Formula; Symmetry; System; Functional; Remark; Result; experiment
IrKS2; R3m, rhombohedral; (11-20) surface, 12.9 Å film; SevenNet-l3i5 (machine-learned potential); -; E_surf 0.57 J/m2; -
AuMg7C12; P1, triclinic; close pair; HSE; doubtful: it includes the strain energy of another functional's geometry; E_int of the pair (< 0 for attraction) -0.640 eV; -
Zn5Pd6Mg; Cmmm, orthorhombic; -; r2SCAN+D3(BJ); -; formation energy from the elements -0.63 eV per atom; -
iridium oxide; P4_2/mnm, tetragonal; Se_Ir defect, 25% Se; GGA-PBEsol; -; DOS within ~0.4 eV of E_F 0.456 states/eV per atom; -
γ′-NiFe3N; -; Pd_Ni defect, 1 in 8; r²SCAN; -; "DOS within ~0.4 eV of E_F 0.729 states/eV per atom; spin polarization P close to the Fermi level -76.56 %; cell spin magnetic moment 70.68 μ_B; largest on-site spin moment 2.714 μ_B"; -
HfTe3Se; Ama2, orthorhombic; -; HSE; -; calculated band-gap energy 0.00 eV; -
GaInSb2; Pmn2_1, orthorhombic; Hg_In defect (site 2 of 2), 1 in 8; DFT-LDA; doubtful: it includes the strain energy of another functional's geometry; ΔE_sub 0.51 eV; -
sodium triniobate; Ibam, orthorhombic; W_Nb defect (8-fold site), 1 in 6; GGA-PBEsol; -; ΔE_sub 2.56 eV; -
NiZrGe; P4/nmm, tetragonal; As_Ge defect, 1 in 8; GGA-PBEsol; -; ΔE_sub -0.52 eV; -
PdNi; P3m1; -; r²SCAN; -; "DOS within ~0.2 eV of E_F 0.892 states/eV per atom; Fermi velocity averaged over the Fermi surface 3.562 10⁵ m/s; spin polarization P close to the Fermi level -56.99 %; largest on-site spin moment 0.997 μ_B"; -
Ga4AlSb5; I-4m2; (100) surface, 4.3 Å film; r²SCAN; -; electron affinity 3.91 eV; -
NdSBr; P2_1/c, monoclinic; -; GGA-PBEsol; -; volume per atom 26.9 Å³ per atom; volume 27.81 Å³/atom (diffraction)
Ta2Mo; P4/mmm; -; HSE; -; DOS within ~0.4 eV of E_F 0.775 states/eV per atom; -
WTa3O6; R3, rhombohedral; Nb_Ta defect (site 3 of 3), 1 in 12; vdW-DF-cx; doubtful: the cells may differ in a second way, such as a distortion that only some of them made, so their differences needn't come from the stated change; DOS within ~0.4 eV of E_F 0.331 states/eV per atom; -
VP2S6; R3, rhombohedral; freestanding sheet, 2 layers; rVV10; -; largest on-site spin moment 1.170 μ_B; -
ScIr2Ga4; R-3m; neutral Ga vacancy (11-fold site), 49-atom cell, from the pure elements; r²SCAN; -; E_form 1.65 eV; -